Simulation summary

r2SCAN+SOC predicts that Zn_Ag in tetragonal AgLa3Mg2 (P4/mmm, no. 123) (sublattice concentration 1/4) has an electronic density of states near the Fermi level (within about 0.4 eV) of 1.007 states/eV per atom.
mBEEF predicts that the (100) surface of Sc2Au2Zn3 (C2/m) (8.8 Å film) has a work function of 3.81 eV.
DFT (LDA) predicts that Co3Zn (P-6m2) has a formation enthalpy of -0.01 eV/atom.
DFT-HSE06 gives Mn_Cr^{0} in orthorhombic Cr2MnTeO8 (Cmmm, no. 65) (24-atom supercell) (remark: not the ground state) an electronic density of states near the Fermi level (within about 0.4 eV) of 0.015 states/eV per atom, a cell spin magnetic moment of 19 Bohr magnetons and a largest on-site spin moment of 3.290 Bohr magnetons.
PET-OMat-S (machine-learned potential) gives Al_Ge (next to 1 Si and 3 Sn) in rhombohedral Sn7Ge2Si5 (R3m, no. 160) (sublattice concentration 1/6) a ΔE_sub of 0.32 eV.
DFT-r2SCAN predicts that the (010) facet of monoclinic AlGa2NAs2 (Cm, no. 8) (slab thickness = 7.5 Å) has an IP of 5.43 eV.
r2SCAN-L predicts that Au substituting for Ag (9-fold site) in MgAgSb (I-4c2) (1 in 8) (remark: doubtful: it includes the strain energy of another functional's geometry) has a ΔE_sub of -0.38 eV.
DFT-PBEsol gives the (100) surface of CsPbI3 (Cmcm) (9.4 Å film) an IP of 5.52 eV. In experiments on CsPbI3 (orthorhombic perovskite, Pnma), the ionisation energy is 6.25 eV (film, UPS with fitted band onset).
DFT-r2SCAN gives rhombohedral AlIn6P6Sb (R3m, no. 160) a lattice parameter a of 4.192 Å and a unit-cell parameter c of 72.25 Å.
DFT-PBEsol predicts that a neutral Mg vacancy in SrMg2WN4 (Pmn21) (32-atom cell, from the pure elements) has an energy of formation of 5.99 eV.
r2SCAN+SOC predicts that Ta_Sc in CrB-type ScSi (sublattice concentration 1/14) (remark: doubtful: it includes the strain energy of another functional's geometry) has a ΔE_sub of 1.00 eV.
WC gives the (110) facet of tetragonal AlZnY2 (P4/mmm, no. 123) (slab thickness = 5.0 Å) (remark: doubtful) an electronic density of states near the Fermi level (within about 0.2 eV) of 1.138 states/eV per atom.
DFT (LDA) predicts that Ti2WMoTe8 (P-6m2) has an electronic density of states near the Fermi level (within about 0.4 eV) of 0.415 states/eV per atom.
DFT-r2SCAN gives the (010) facet of orthorhombic Sn2In3Mg (Cmmm, no. 65) (slab thickness = 7.1 Å) an average nearest-neighbor distance of 3.199 Å, an extent of the slab's atomic coordinates along the surface normal of 5.018 Å and a closest atom–atom distance of 3.122 Å.
HISS predicts that the (001) facet of tetragonal Cr2ReO6 (P42/mnm, no. 136) (slab thickness = 9.0 Å) has a CBM depth below vacuum of 3.48 eV.
PET-OMAD-S+D3(BJ) (machine-learned potential) gives triclinic PdTi2S6 (P-1, no. 2) a Hill shear modulus of 34.13 GPa, an isotropic Young's modulus in the Voigt–Reuss–Hill (VRH) scheme of 85.09 GPa and a ν (Hill average) of 0.247.